Calculated properties

With PBEsol, we obtain for Be$_{2}$Zn$_{3}$CdTe$_{6}$ in #1 a direction-averaged optical dielectric constant of 8.525 and a zero-frequency electronic refractive index (directional average) of 2.920.

With PBEsol, we obtain for Mg3Zn2CdTe6 in P31m (remark: doubtful) a direction-averaged optical dielectric constant of 7.135 and a zero-frequency electronic refractive index (directional average) of 2.671.

With PBE, we obtain for In3Al2GaN6 in C2/m (remark: doubtful) a direction-averaged optical dielectric constant of 8.407.

With r2SCAN, we obtain for Bi4O4IBr3 in Pm a direction-averaged optical dielectric constant of 6.018 and a zero-frequency electronic refractive index (directional average) of 2.453.

With PBE, we obtain for InGaAlBN4 in Pm a direction-averaged optical dielectric constant of 6.267.

Calculations on InAl2P2As in P3m1 with PBE yield a direction-averaged optical dielectric constant of 9.279.

With PBEsol, we obtain for Mg$_{3}$ZnS$_{4}$ in #65 a direction-averaged optical dielectric constant of 6.374 and a zero-frequency electronic refractive index (directional average) of 2.525.

Calculations on ScGaYAlN$_{4}$ in #6 with r2SCAN yield a direction-averaged optical dielectric constant of 5.757 and a zero-frequency electronic refractive index (directional average) of 2.399.

With PBE, we obtain for Sr$_{3}$HfTi$_{2}$O$_{9}$ in #164 a direction-averaged optical dielectric constant of 5.522, a zero-frequency electronic refractive index (directional average) of 2.350 and an optical birefringence (extraordinary minus ordinary) of -0.006.

Calculations on SnF4 in I4/mmm with PBE+D3(BJ) yield a direction-averaged optical dielectric constant of 2.450, a zero-frequency electronic refractive index (directional average) of 1.565 and an optical birefringence (extraordinary minus ordinary) of -0.003.

Calculations on KYS$_{2}$ in #166 with PBEsol yield a direction-averaged optical dielectric constant of 5.012, a zero-frequency electronic refractive index (directional average) of 2.239 and an optical birefringence (extraordinary minus ordinary) of -0.298.

With PBE, we obtain for CsK3Pt2C4 in P3m1 (remark: doubtful) a direction-averaged optical dielectric constant of 6.863.

Calculations on tetragonal strontium titanium trioxide with PBEsol+U yield a direction-averaged optical dielectric constant of 5.853, a zero-frequency electronic refractive index (directional average) of 2.419 and an optical birefringence (extraordinary minus ordinary) of 0.003. Measurements on SrTiO3 (Pm-3m) find a refractive index of 2.41 (visible light). Measurements on SrTiO3 (cubic perovskite, Pm-3m) find an electronic permittivity of 5.1 (single crystal, ellipsometry). Measurements on SrTiO3 (phase not stated) find a size of the birefringence of 0.0024 (single crystal, fully 18O-substituted, approximate low-temperature maximum, under 1.40 kV/cm along [110], rotating analyzer).

Calculations on ZrGeSi$_{4}$N$_{8}$ in #12 with PBEsol yield a direction-averaged optical dielectric constant of 6.830.

With PBEsol, we obtain for Ba$_{2}$SrCl$_{6}$ in #189 a direction-averaged optical dielectric constant of 3.429, a zero-frequency electronic refractive index (directional average) of 1.852 and an optical birefringence (extraordinary minus ordinary) of -0.033.

With PBEsol, we obtain for ScInAl$_{2}$N$_{4}$ in #6 a direction-averaged optical dielectric constant of 5.909.

With PBEsol, we obtain for Cd$_{2}$Mg$_{2}$S$_{3}$Te in #6 (remark: doubtful) a direction-averaged optical dielectric constant of 5.602 and a zero-frequency electronic refractive index (directional average) of 2.367.

With PBEsol, we obtain for In$_{2}$GaAlO$_{6}$ in #187 a direction-averaged optical dielectric constant of 4.232.

Calculations on sodium metaniobate in #15 with r2SCAN yield a direction-averaged optical dielectric constant of 3.629 and a zero-frequency electronic refractive index (directional average) of 1.905.

With r2SCAN, we obtain for M'-LuTaO4 in P2/c a direction-averaged optical dielectric constant of 4.404 and a zero-frequency electronic refractive index (directional average) of 2.098. Measurements on it find an electronic permittivity of 4.18 (M'-type fergusonite, P2/a, ceramic, 300 K, infrared reflectivity fit).

With PBE, we obtain for MgCd$_{2}$ZnTe$_{4}$ in #8 (remark: doubtful) a direction-averaged optical dielectric constant of 8.054 and a zero-frequency electronic refractive index (directional average) of 2.838.

Calculations on KTaO3 in Pm-3m with PBE yield a direction-averaged optical dielectric constant of 5.482, a zero-frequency electronic refractive index (directional average) of 2.341 and an optical birefringence (extraordinary minus ordinary) of 0.000. Experimentally, it has an electronic permittivity of 4.592 and a refractive index of 2.24 (cubic, single crystal, at 623 nm).

Calculations on Ti$_{2}$GeO$_{6}$ in #5 with PBE yield a direction-averaged optical dielectric constant of 3.340 and a zero-frequency electronic refractive index (directional average) of 1.828.

Calculations on Na3SbS4 in I-43m with AM05 yield a direction-averaged optical dielectric constant of 4.735, a zero-frequency electronic refractive index (directional average) of 2.176 and an optical birefringence (extraordinary minus ordinary) of 0.000.